Calculated properties

compound	space group	system	functional	remark	result	lab value
TaNb4S4	I4/m	-	DFT-r2SCAN	-	volume 17 Å³/atom	-
Ni3RhTe8	R-3	-	DFT-r2SCAN	-	shear modulus 48 GPa; Young's modulus 116 GPa	-
CsNO3	R3m	(12-32) surface	DFT-r2SCAN	perhaps lowered by a distortion	surface energy 0.2 J/m2	-
monoclinic Li2ZrO3	C2/c	-	G0W0 with spin-orbit coupling	-	computed band gap 6.3 eV	smallest direct gap = 5.5 eV (powder, UV-vis diffuse reflectance)
W5As4	I4/m, no. 87	-	DFT-PBEsol	-	magnetic moment 0.0 μB/atom	-
Ta2Ti2Pt3O12	Pn-3, no. 201	-	TASK	-	computed excess of the least direct gap over the band gap in TASK 0.00 eV	-
WCu2O4 (010) surface	P-1, no. 2	on: cation	r2SCAN+U+rVV10	-	adsorption energy of CO on a metal or metalloid ion -1.02 eV; adsorption energy of H2O on a metal or metalloid ion -0.46 eV; adsorption energy of CO on a metal or metalloid ion less that of H2O -0.55 eV	-
Mn7Ag8PoF48	P1, no. 1	-	DFT-r2SCAN	-	magnetic moment 0.0 μB/atom	-
Nb4Ag3O12	R-3, no. 148	-	DFT-r2SCAN	-	density 5.94 g/cm³; energy above competing phases 46 meV/atom; cohesive energy 5.74 eV/atom; states at Fermi level 0.40 per eV per atom	-
Ca4H8N2	Cm, no. 8	-	DFT-r2SCAN	-	computed least direct gap 2.79 eV	-
Cr2AgO4	Fd-3m, no. 227	-	DFT-r2SCAN	-	volume 11 Å³/atom	-
AlNiLa3S7 (10-10) surface	P6_3, no. 173	-	DFT-r2SCAN	-	adsorption energy of whole CH4 in r2SCAN -0.21 eV	-
YPd6Sn	Fm-3m	-	DFT (LDA)	-	formation energy -0.7 eV/atom	-
Zn2Co21Mn15 (1-10) surface	P-1, no. 2	-	DFT-r2SCAN	-	surface energy 2.3 J/m2	-
Pd6Ac2Si	Pmmn, no. 59	-	DFT (LDA)	-	formation energy -0.9 eV/atom	-
1T-hafnium diselenide	-	-	r2SCAN+D4	-	magnetic moment 0.0 μB/atom	-
Tm5Te8	R-3m	-	r2SCAN+rVV10	4f moments left out	magnetic moment 0.0 μB/atom	-
LiP3H2	P2_1/c, no. 14	-	DFT-r2SCAN	-	computed band gap 1.7 eV	-
NiAs2O4	P4_2/mbc, no. 135	-	DFT-r2SCAN	-	bulk modulus 74 GPa	-
ordered CaSe0.5S0.5	P-4m2, no. 115	-	r2SCAN+rVV10	-	density 2.43 g/cm³; cohesive energy 4.61 eV/atom	-
Ru2WSc (111) surface	Fm-3m, no. 225	-	DFT-r2SCAN	-	work function 3.3 eV	-
PtNa3	P6_3/mmc, no. 194	-	r2SCAN+rVV10	-	formation energy 0.0 eV/atom	-
CaGe3	Cmcm	dilute Ga solute	DFT-r2SCAN	-	heat of solution of Ga -0.07 eV; heat of solution of Ga at saturation 0.16 eV; change of volume by one atom of Ga 2.2 Å³; excess of the heat at saturation over that from the element 0.22 eV	-
Sc3N2S	P6_3/mmc, no. 194	-	DFT-r2SCAN	-	magnetic moment 0.0 μB/atom	-
CaLi2O2	P-3m1, no. 164	-	DFT-r2SCAN	-	electronic permittivity by r2SCAN 3.13	-
In3AgZr5 (11-22) surface	P6_3/mcm, no. 193	-	DFT-r2SCAN	-	surface energy 1.5 J/m2	-
Li2SiTeSe2	Cmc21	(100) surface, atoms: as cut, against: water	HSE06, as a correction to r2SCAN+rVV10	-	ionisation energy by HSE06 5.17 eV; electron affinity by HSE06 2.34 eV	-
GeO2 (germanium dioxide)	Pnma, no. 62	-	DFT-HSE06	-	magnetic moment 0.0 μB/atom	-
TbY3Au2As4	P63/mmc	neutral Tb vacancy	DFT-r2SCAN	4f moments left out	change of the net moment by a vacancy 0.00 μB	-
pyrochlore In2Pt2O7 (211) surface	-	-	r2SCAN+U	may be polar	surface energy 2.2 J/m2	-
Zr3Tl4O12	P-1, no. 2	-	DFT-r2SCAN	-	volume 13 Å³/atom	-
Ni12W3Ge	P4/mmm, no. 123	-	DFT-r2SCAN	-	bulk modulus 256 GPa	-